First-principles data

[DFT (PBEsol)] Heusler AlPd₂Sc: volume = 15.7 Å³ per atom
[PET-OMAD-S (machine-learned potential)] ordered HgTe₀.₇₅Se₀.₂₅ (space group P4̄3m): volume = 33.2 Å³ per atom
[revTPSS] cubic lithium antimonide: volume = 17.1 Å³ per atom [measured: volume 17.64 Å³/atom (diffraction)]
[DFT (PBE)] hexagonal molybdenum phosphide, uniaxial [112̄0] strain of -1%: volume = 14.5 Å³ per atom [measured: unstrained MoP (P-6m2): volume 14.35 Å³/atom (diffraction)]
[DFT (PBEsol)] fluorite-type vanadium dihydride: volume = 6.0 Å³ per atom [measured: volume 6.49 Å³/atom (diffraction)]
[r2SCAN meta-GGA] Al₂NP (space group R3̄m): volume = 11.8 Å³ per atom
[DFT (PBE)] WC-type molybdenum monocarbide, at 20 gigapascals: volume = 9.9 Å³ per atom
[PET-OMat-S (machine-learned potential)] Cu₂PtRh (space group P4/mmm): volume = 13.4 Å³ per atom
[DFT-LDA] NbFeSb (niobium iron antimonide) (space group F4̄3m): volume = 16.5 Å³ per atom
[DFT-LDA] Ga₂AgTi (space group P6̄m2): volume = 15.5 Å³ per atom
[DFT (PBEsol)] CuAl (space group P3m1): volume = 13.5 Å³ per atom [measured: CuAl (C2/m): volume 14.03 Å³/atom (diffraction)]
[rigid-ion Morse (force field)] α-cristobalite silicon dioxide: volume = 13.3 Å³ per atom [measured: volume 14.36 Å³/atom (301 K, diffraction)]
[MACE-MPA-0 (machine-learned potential)] LiBr (lithium bromide) (space group F4̄3m): volume = 26.2 Å³ per atom [measured: LiBr (Fm-3m): volume 20.81 Å³/atom (diffraction)]
[GFN1-xTB (tight binding)] zinc blende gallium(III) arsenide, (001) in-plane biaxial strain of -2%: volume = 23.6 Å³ per atom [measured: unstrained GaAs (F-43m): volume 22.59 Å³/atom (diffraction)]
[DFT (PBEsol)] BeTiSi (space group P63/mmc): volume = 12.4 Å³ per atom
[TPSS] wurtzite InN (space group P63mc), at 3 GPa: volume = 15.6 Å³ per atom [measured: InN (P63mc) at ambient pressure: volume 15.39 Å³/atom (diffraction)]
[DFT (PBE)] PtRhRu₂ (space group I4/mmm): volume = 14.3 Å³ per atom
[DFT (PBE)] Cu₂IrTa (space group P4/mmm): volume = 14.3 Å³ per atom
[PBEsol+D3(BJ)] ordered Ga₀.₅Al₀.₅Sb (space group P4̄m2): volume = 28.1 Å³ per atom
[PBE+D4] ordered Ga₀.₂₅Al₀.₇₅N (space group P4̄m2), uniaxial [001] strain of +3%: volume = 10.8 Å³ per atom
[DFT (PBE)] rock-salt CaO (space group Fm-3m), +3.6% biaxial strain in the (001) plane: volume = 14.9 Å³ per atom [measured: unstrained CaO (Fm-3m): volume 13.95 Å³/atom (298 K, diffraction)]
[r2SCAN meta-GGA] ordered Nb₀.₅Ta₀.₅C (space group P4/nmm): volume = 11.2 Å³ per atom
[SevenNet-0 (machine-learned potential)] Cu₂MoTi (space group P6̄m2): volume = 14.1 Å³ per atom
[DFT (PBEsol)] ordered Hf₀.₇₅Zr₀.₂₅N (space group P4/mmm): volume = 11.5 Å³ per atom